First-principles data

We ran PBEsol on HfZrO<sub>4</sub> in P-4m2 ([001] axis strained by +3.6%, remaining dimensions unchanged) (remark: without LO-TO splitting) and found that its maximum zone-center phonon frequency (no LO-TO splitting) is 652 cm-1.

When In<sub>6</sub>SbBi in P-6m2 is calculated with PET-MAD-S 1.6 (machine-learned potential) (remark: without LO-TO splitting), the maximum zone-center phonon frequency (no LO-TO splitting) is 103 cm-1.

When Sn<sub>4</sub>STe<sub>3</sub> in Pm is calculated with SevenNet-l3i5 (machine-learned potential) (remark: without LO-TO splitting), the maximum zone-center phonon frequency (no LO-TO splitting) is 185 cm-1.

We ran PET-OMAD-S (machine-learned potential) on GaSn<sub>2</sub>N in P6<sub>3</sub>/mmc (remark: without LO-TO splitting) and found that its maximum zone-center phonon frequency (no LO-TO splitting) is 186 cm-1.

We ran PBEsol on SbNbO<sub>4</sub> in P2<sub>1</sub>/c (initial symmetry P-1) (remark: without LO-TO splitting) and found that its maximum zone-center phonon frequency (no LO-TO splitting) is 860 cm-1.

We ran MACE-MPA-0 (machine-learned potential) on ZrSnS<sub>4</sub> in Imma (remark: without LO-TO splitting) and found that its maximum zone-center phonon frequency (no LO-TO splitting) is 314 cm-1.

When chalcopyrite CuGaSe<sub>2</sub> in I-42d (at 4 GPa) is calculated with PBE (remark: without LO-TO splitting), the maximum zone-center phonon frequency (no LO-TO splitting) is 247 cm-1. When CuGaSe2 (I-42d) at ambient pressure is measured, the highest zone-centre phonon is 257 cm⁻¹ (polarised infrared reflectivity).

When Tl<sub>3</sub>BiCl<sub>6</sub> in Fm-3m is calculated with LDA (remark: without LO-TO splitting), the maximum zone-center phonon frequency (no LO-TO splitting) is 285 cm-1.

When Hg2NBr in R3m (at 4 GPa) is calculated with PET-OMat-S+D3(BJ) (machine-learned potential) (remark: without LO-TO splitting), the maximum zone-center phonon frequency (no LO-TO splitting) is 457 cm-1.

When PbGa<sub>2</sub>H<sub>2</sub> in P-3m1 is calculated with PBEsol (remark: without LO-TO splitting), the maximum zone-center phonon frequency (no LO-TO splitting) is 1329 cm-1.

When Fe<sub>2</sub>IrPd<sub>3</sub>Ni<sub>2</sub> in Pmmm is calculated with MACE-MPA-0 (machine-learned potential) (remark: without LO-TO splitting), the maximum zone-center phonon frequency (no LO-TO splitting) is 216 cm-1.

When CuSn<sub>4</sub> in Ccce is calculated with PET-MAD-S 1.6 (machine-learned potential) (remark: doubtful: it relaxed to a cell whose proportions differ from the given one's by over 8%; without LO-TO splitting), the maximum zone-center phonon frequency (no LO-TO splitting) is 158 cm-1.

When Sr<sub>2</sub>CaMoO<sub>6</sub> in I4/m is calculated with r2SCAN+D3(BJ) (remark: without LO-TO splitting), the maximum zone-center phonon frequency (no LO-TO splitting) is 815 cm-1.

When CdHgZn<sub>2</sub>S<sub>4</sub> in P3m1 is calculated with r2SCAN (remark: without LO-TO splitting), the maximum zone-center phonon frequency (no LO-TO splitting) is 336 cm-1.

When Sn<sub>3</sub>Ge<sub>3</sub>As<sub>8</sub> in R3 (uniaxial strain ε = -1% along [0001]) is calculated with PBE (remark: without LO-TO splitting), the maximum zone-center phonon frequency (no LO-TO splitting) is 244 cm-1.

When Mg<sub>2</sub>CdZn<sub>2</sub>O<sub>5</sub> in Imm2 is calculated with r2SCAN (remark: without LO-TO splitting), the maximum zone-center phonon frequency (no LO-TO splitting) is 609 cm-1.

When Sn4Ge2Se3Te3 in P3m1 is calculated with PET-OMat-S (machine-learned potential) (remark: without LO-TO splitting), the maximum zone-center phonon frequency (no LO-TO splitting) is 172 cm-1.

We ran PET-MAD-S 1.6 (machine-learned potential) on AuCu<sub>3</sub>InBi in P-6m2 (remark: without LO-TO splitting) and found that its maximum zone-center phonon frequency (no LO-TO splitting) is 178 cm-1.

When a 2D sheet of BSb (-1% in-plane biaxial strain) is calculated with PBE (remark: without LO-TO splitting), the maximum zone-center phonon frequency (no LO-TO splitting) is 730 cm-1.

When Ta6Co7 in R-3m is calculated with EAM (force field) (remark: without LO-TO splitting), the maximum zone-center phonon frequency (no LO-TO splitting) is 367 cm-1.

We ran PET-OMat-S (machine-learned potential) on Li<sub>2</sub>Pb in Fd-3m (remark: without LO-TO splitting) and found that its maximum zone-center phonon frequency (no LO-TO splitting) is 449 cm-1.

When epsilon-TiH<sub>2</sub> (+1% biaxial strain parallel to (110)) is calculated with PET-OMat-S (machine-learned potential) (remark: without LO-TO splitting), the maximum zone-center phonon frequency (no LO-TO splitting) is 1280 cm-1.

When h-BN in P6<sub>3</sub>/mmc (at 4 GPa) is calculated with rev-vdW-DF2 (remark: without LO-TO splitting), the maximum zone-center phonon frequency (no LO-TO splitting) is 1368 cm-1. In experiments on BN (hexagonal, AA' stacking, P63/mmc) at ambient pressure, the highest zone-centre phonon is 1366 cm⁻¹ (Raman spectroscopy).

When CaZn<sub>2</sub>P<sub>2</sub> in P-3m1 (-3% biaxial strain parallel to (10-10)) is calculated with MACE-MPA-0+D3(BJ) (machine-learned potential) (remark: without LO-TO splitting), the maximum zone-center phonon frequency (no LO-TO splitting) is 318 cm-1.

We ran AM05 on TaNbRu<sub>2</sub> in P4/mmm (remark: without LO-TO splitting) and found that its maximum zone-center phonon frequency (no LO-TO splitting) is 208 cm-1.

When CoAgAl<sub>2</sub> in P4/mmm (-2.4% biaxial strain parallel to (001)) is calculated with PBEsol (remark: without LO-TO splitting), the maximum zone-center phonon frequency (no LO-TO splitting) is 338 cm-1.

When TlInClBr in P4mm is calculated with PBEsol (remark: without LO-TO splitting), the maximum zone-center phonon frequency (no LO-TO splitting) is 137 cm-1.

We ran PBE+D3 on Si-II (uniaxial strain ε = +4.5% along [110]) (remark: without LO-TO splitting) and found that its maximum zone-center phonon frequency (no LO-TO splitting) is 306 cm-1. In the lab, unstrained Si (diamond cubic, Fd-3m) shows a highest zone-centre phonon of 520 cm⁻¹ (single crystal, micro-Raman).

When RhNiAl<sub>2</sub> in P4/mmm (-2.4% biaxial strain parallel to (001)) is calculated with PBEsol (remark: without LO-TO splitting), the maximum zone-center phonon frequency (no LO-TO splitting) is 387 cm-1.

We ran LDA on ZnO in P4<sub>2</sub>/mnm (remark: without LO-TO splitting) and found that its maximum zone-center phonon frequency (no LO-TO splitting) is 621 cm-1. In the lab, ZnO (P63mc) shows a highest zone-centre phonon of 551.7 cm⁻¹ (single crystal, 10 K, inelastic neutron scattering).

When HfZr<sub>3</sub>O<sub>8</sub> in P-42m (-1% biaxial strain parallel to (110)) is calculated with PBEsol (remark: without LO-TO splitting), the maximum zone-center phonon frequency (no LO-TO splitting) is 710 cm-1.

We ran MACE-MPA-0 (machine-learned potential) on PtGe2 in Cmce (remark: without LO-TO splitting) and found that its maximum zone-center phonon frequency (no LO-TO splitting) is 214 cm-1.